Task: estimate the DFT (PBE) result for Pb2SnSe3 (P-3m1).
Answer: volume per atom 29.4 Å³/atom

Q: What does rev-vdW-DF2 give for rhombohedral Zn3GeO4 (No. 160) (+1% isotropic strain within the (0001) plane)?
A: The volume per atom is 12.6 Å³/atom.

Q: What does DFT (PBE) give for hexagonal W2MoC3 (No. 187) (uniaxial strain ε = -1% along [11-20])?
A: The volume per atom is 10.4 Å³/atom.

Q: What does DFT (PBEsol) give for In2GaAlAs3P (Cm) (+1.2% biaxial strain in the (001) plane)?
A: The volume per atom is 25.0 Å³/atom.

Task: estimate the DFT (PBEsol) result for tetragonal Mn3Co2Ni (No. 123).
Answer: volume per atom 11.4 Å³/atom

Task: estimate the MACE-MPA-0 (machine-learned potential) result for BeVN2 (P63/mmc).
Answer: volume per atom 7.6 Å³/atom

Q: What does r2SCAN meta-GGA give for Rh5B4 (P63/mmc) (+2.4% biaxial strain in the (10-10) plane)?
A: The volume per atom is 11.0 Å³/atom.
Experimentally, unstrained Rh5B4 (P63/mmc) has a volume of 10.72 Å³/atom (diffraction).

Task: estimate the rigid-ion Morse (force field) result for monoclinic ordered Ge0.75Si0.25O2 (No. 12).
Answer: volume per atom 9.1 Å³/atom